Within PET-OMat-S+D3(BJ) (machine-learned potential), SbGaSSe<sub>2</sub> (No. 160) is found to have a bulk modulus K of 34 GPa. AgKF<sub>6</sub> (No. 166) was studied in PET-MAD-S 1.6+D3(BJ) (machine-learned potential), where its lowest ω<sub>opt</sub>(Γ) (< 0 if imaginary) equals -94.62 1/cm. Within MACE-MPA-0 (machine-learned potential), Al<sub>3</sub>InSbAs<sub>3</sub> (No. 6) is found to have an elastic Debye temperature θ<sub>D</sub> of 290.9 K. Within SevenNet-0 (machine-learned potential), Ag<sub>2</sub>Ge<sub>2</sub>Si<sub>2</sub>As<sub>5</sub>P (No. 1) (remark: doubtful: it relaxed to a cell whose proportions differ from the given one's by over 8%) is found to have a Hill-averaged shear modulus G<sub>H</sub> of 14.34 GPa, an isotropic Young's modulus in the Voigt–Reuss–Hill (VRH) scheme of 39.71 GPa, a maximum zone-centre vibrational frequency of the computational cell of 422.9 1/cm, a mixing enthalpy with respect to Cm AgGeSiP<sub>3</sub> and Cm AgGeSiAs<sub>3</sub> of -19.39 meV atom⁻¹, a Poisson's ratio (Hill) of 0.384 and a polycrystalline P-wave velocity of 3.932 km s⁻¹. Within HSE12s, GaNiTi<sub>4</sub>C<sub>2</sub> (No. 187) is found to have an electronic DOS in a window of about ±0.2 eV centered on the Fermi energy of 0.305 states/eV per atom. Within PBEsol, Cd<sub>2</sub>Li<sub>2</sub>Cs<sub>2</sub>TeSe<sub>3</sub> (No. 5) is found to have a static ε<sub>r</sub> of 10.9. CdMg<sub>5</sub>O<sub>6</sub> (No. 164) was studied in HSE06+BSE, where its E<sub>b</sub> (lowest direct exciton) equals 0.604 eV and its refractive index at 589 nm including excitonic effects equals 1.948. InAgC<sub>4</sub>N<sub>4</sub> (No. 215) (P = 6 GPa) was studied in HSE06+BSE, where its E<sub>b</sub> (lowest direct exciton) equals 1.885 eV, its optical gap (lowest bright exciton) equals 3.892 eV and its refractive index at 589 nm including excitonic effects equals 1.746. Y<sub>3</sub>SeS<sub>2</sub>F<sub>3</sub> (No. 155) was studied in PBEsol, where its direction-averaged optical dielectric constant equals 6.216, its directionally averaged long-wavelength refractive index equals 2.493 and its optical birefringence (extraordinary minus ordinary) equals 0.026. Ni2AgSn (P63/mmc) was studied in HSE06, where its formation energy equals 0.02 eV atom⁻¹. Ca<sub>2</sub>OS (No. 166) was studied in PBEsol, where its bulk modulus K equals 80 GPa. Within r2SCAN, Nb10SnPb (C2/m) (-1.5% uniaxial strain along [100]) is found to have a lowest ω<sub>opt</sub>(Γ) (< 0 if imaginary) of 61.59 1/cm. Within r2SCAN, YAgTe<sub>2</sub> (No. 160) is found to have a conduction-band effective mass of 2.13 m_0. Within r2SCAN, InScY<sub>2</sub>N<sub>4</sub> (No. 123) ((001)-plane biaxial strain: -0.5%) is found to have an E<sub>strain</sub> of 0.891 meV atom⁻¹ and a direction-averaged in-plane stress σ<sub>ip</sub> (positive for tension) of -1.896 GPa. NiAgCu2 (P2/m) was studied in PET-OMat-S (machine-learned potential), where its Hill-averaged shear modulus G<sub>H</sub> equals 49.12 GPa, its isotropic Young's modulus in the Voigt–Reuss–Hill (VRH) scheme equals 132.1 GPa, its Poisson's ratio (Hill) equals 0.344, its polycrystalline P-wave velocity equals 4.703 km s⁻¹, its transverse sound velocity v<sub>t</sub> of the polycrystalline aggregate equals 2.291 km s⁻¹ and its elastic Debye temperature θ<sub>D</sub> equals 325.7 K. RhHfP (No. 189) (constrained to the TaRhP lattice) was studied in PBEsol, where its ab-plane electron-phonon resistivity at room temperature equals 115.9 μΩ-cm, its e-ph resistivity at room temperature (I ∥ c) equals 109.8 μΩ-cm, its e-ph coupling constant equals 0.538 and its electron MFP at room temperature equals 2.810 nm. Within PET-MAD-S 1.6 (machine-learned potential), AlLaSe<sub>2</sub> (No. 4) is found to have a Hill-averaged shear modulus G<sub>H</sub> of 33.53 GPa, an isotropic Young's modulus in the Voigt–Reuss–Hill (VRH) scheme of 83.74 GPa, a Poisson's ratio (Hill) of 0.249, a polycrystalline P-wave velocity of 4.353 km s⁻¹, a transverse sound velocity v<sub>t</sub> of the polycrystalline aggregate of 2.517 km s⁻¹ and an elastic Debye temperature θ<sub>D</sub> of 283.0 K. La<sub>4</sub>TeSe<sub>3</sub>Cl<sub>4</sub> (No. 42) was studied in SevenNet-0+D3(BJ) (machine-learned potential), where its volume per atom equals 30.9 Å^3/atom. ε-molybdenum trioxide (+1.5% axial strain along [001] at fixed cross-section) was studied in HSE06, where its calculated smallest valence-to-conduction band gap at the same k-point equals 4.258 eV. In experiments on MoO3 (orthorhombic alpha-MoO3, Pnma), the smallest direct gap is 3.2 eV (nanostructure, diffuse reflectance spectroscopy). SnZrBa<sub>2</sub>O<sub>6</sub> (No. 123) was studied in rigid-ion Morse (force field), where its lowest ω<sub>opt</sub>(Γ) (< 0 if imaginary) equals 96.55 1/cm. Within r2SCAN, Al<sub>2</sub>GaPAs<sub>2</sub> (No. 71) is found to have an electronic DOS in a window of about ±0.2 eV centered on the Fermi energy of 0.380 states/eV per atom. Within GW (G0W0@PBE), HgMgNa<sub>2</sub>F<sub>6</sub> (No. 146) (uniaxial strain ε = -0.5% along [1-100]) is found to have a calculated bandgap of 6.04 eV. Within r2SCAN, In<sub>4</sub>Ca<sub>2</sub>SO<sub>7</sub> (No. 160) is found to have a lowest ω<sub>opt</sub>(Γ) (< 0 if imaginary) of 83.85 1/cm, a direction-averaged optical dielectric constant of 4.115 and a directionally averaged long-wavelength refractive index of 2.029. NbTa<sub>4</sub>VC<sub>6</sub> (No. 164) was studied in HISS, where its calculated bandgap equals 0.00 eV.